Computed values

When a (11-20)-oriented Ir1 Pd1 Ru1 surface [P3m1] (8.1 Å film) is calculated with rev-vdW-DF2, the electron work function is 5.00 eV.
When a substitutional hafnium impurity at the plutonium site (Hf_{Pu}) in plutonium trihydride (PuH3) [P-3m1] (1 in 12) is calculated with SevenNet-0 (machine-learned potential), the substitution energy E_sub is 1.72 eV.
We ran r2SCAN on a substitutional boron impurity at the germanium site (B_{Ge}) (next to 4 Sn) in Ge7 Sn5 [P3] (1 in 21) and found that its density of states within about 0.4 eV of the Fermi energy is 0.125 states/eV per atom.
We ran r2SCAN on As2 Ba1 O8 Se1 [C2/m] and found that its average distance d_avg from As to the 4 nearest atoms is 1.705 Å.
When a substitutional antimony impurity at the germanium site (Sb_{Ge}) in Ge1 Si2 [P6_3/mmc] (1 in 12) is calculated with r2SCAN, the cell length a is 3.898 Å, the length of lattice vector c is 19.32 Å, the ⟨d_NN⟩ (dopant site, 4-fold coordination) is 2.597 Å and the relative change in volume per atom is 1.292 %.
When a (1 1 0)-oriented Heusler ScCu2Al surface (4.3 Å film) is calculated with r2SCAN, the electron work function is 3.71 eV.
We ran r²SCAN+D3(BJ) on a (1 0 0)-oriented Al1 Ca1 Si1 surface [I4_1md] (12.6 Å film) and found that its calculated band-gap energy is 0.00 eV. When bulk Al1 Ca1 Si1 (P-6m2) is measured, the band gap is 0 eV (a metal, no gap).
We ran r²SCAN+D3(BJ) on Be1 S2 Zn1 [Pmc2_1] and found that its average electron effective mass is 0.39 m0.
We ran r2SCAN on a (1 1 0)-oriented Ag1 Se1 Y2 surface [Cmcm] (7.8 Å film) and found that its density of states within about 0.2 eV of the Fermi energy is 0.798 states/eV per atom.
When a neutral Ga-on-Co antisite in AgCo2GaF8 [Cmmm] (24-atom cell) is calculated with r2SCAN (remark: not the ground state), the mean outward NN displacement Δr around the defect is -0.160 Å and the displacement d_max of the most displaced host atom is 0.367 Å.
When a (1 1 0)-oriented Au2 In1 Sb1 surface [P4/mmm] (11.2 Å film) is calculated with PET-MAD-S 1.6 (machine-learned potential), the E_surf is 0.36 J m⁻².
We ran r2SCAN on neutral copper at an interstitial site (Cu_{i}) in Cs2 Si1 Zn1 [Cmcm] (32-atom cell) and found that its total spin moment per cell is 1 μB and its largest atomic spin magnetic moment is 0.093 μB.
We ran LDA on a two-dimensional structure of Mn1 Pt1 Se4 [C2/m] (2 layers) (remark: not the ground state) and found that its magnetic moment per atom is 0.48 μB/atom.
When Gd1 Rh1 Si1 [Pnma] is calculated with PBEsol, the bulk modulus is 128 GPa.
When ordered Hf0.5Zr0.5N [P6_3/mmc] is calculated with PET-OMat-S (machine-learned potential), the mean atomic volume is 12.0 Å³ per atom.
When O8 Pb1 Sn5 [P-1] is calculated with rev-vdW-DF2, the enthalpy of formation is -1.44 eV/atom.
When N4 Ta1 Zr3 [R-3m] is calculated with r²SCAN+SOC, the density of states within about 0.4 eV of the Fermi energy is 0.342 states/eV per atom.
When the (110) surface of Zr4N [Cmce] (11.1 Å film) is calculated with LDA, the calculated band-gap energy is 0.00 eV.
We ran r2SCAN on a neutral Pd vacancy in Ca3Pd2Ag [P4/mmm] (24-atom cell) and found that its mean outward NN displacement Δr around the defect is 0.025 Å and its displacement d_max of the most displaced host atom is 0.067 Å.
We ran MACE-MPA-0 (machine-learned potential) on Ag5 Ba3 [Cmcm] and found that its enthalpy of formation is -0.29 eV/atom.
When a neutral tellurium self-interstitial (Te_{i}) in Ru1 Te2 Zr6 [P31m] (27-atom cell, from the pure elements) is calculated with PET-OMAD-S (machine-learned potential), the ΔE_f is 2.23 eV.
When Nb1 Sn2 [I4/mcm] is calculated with LDA (remark: doubtful: it includes the strain energy of another functional's geometry), the enthalpy of formation is -0.12 eV/atom.
We ran mBEEF on a (1 1 0)-oriented B1 Pd1 Pt2 surface [Cmcm] (9.7 Å film) and found that its electron work function is 5.47 eV.
We ran PBEsol on a (1 0 0)-oriented In2 Sb1 Ti5 surface [I4/mmm] (10.4 Å film) and found that its E_surf is 1.53 J m⁻².